Calculations on Zn3CdSe8 (R-3, No. 148) with LDA yield a volume of 20.7 Å³ per atom.
With MACE-MPA-0 (machine-learned potential), we obtain for alpha-TeVO4 (P21/c) a volume of 13.4 Å³ per atom. When it is measured, the volume is 12.78 Å³/atom (diffraction).
Calculations on YSc2Hf3C6 (C2/m, No. 12) with r²SCAN yield a volume of 13.2 Å³ per atom.
Calculations on BaCuSnSb (Cmcm, No. 63) with r²SCAN yield a volume of 27.5 Å³ per atom.
With GGA-PBEsol, we obtain for Mg4GaSn (P4/mmm, No. 123) a volume of 23.9 Å³ per atom.
Calculations on Ti3VB4 (Cm, No. 8) with MACE-MPA-0 (machine-learned potential) yield a volume of 10.1 Å³ per atom.
With SevenNet-0 (machine-learned potential), we obtain for Fe3In2Si3 (P-1) a volume of 14.0 Å³ per atom.
Calculations on Hg4S3Te (Pmn21, No. 31) with PET-OMat-S (machine-learned potential) yield a volume of 29.3 Å³ per atom.
Calculations on KV2Br2Cl4 (C2, No. 5) with r²SCAN yield a volume of 27.9 Å³ per atom.
With r²SCAN, we obtain for KInGe2O6 (C2/c, No. 15) a volume of 13.4 Å³ per atom.
Calculations on InGaSe3 (Cc, No. 9) with HSE yield a volume of 27.8 Å³ per atom.
Calculations on Ge2N2O (Cmc21, No. 36) with SevenNet-0 (machine-learned potential) yield a volume of 14.3 Å³ per atom. As measured, Ge2N2O (Cmc21) has a volume of 13.68 Å³/atom (diffraction).